Calculated properties

Within PBE+U, CaMn2As2O10 (Fddd) is found to have a mean atomic volume of 12.4 Å³ per atom.
Within WC, rock salt cadmium telluride (Fm-3m) is found to have a mean atomic volume of 26.9 Å³ per atom. Experiment gives CdTe (F-43m) a volume of 34.01 Å³/atom (diffraction).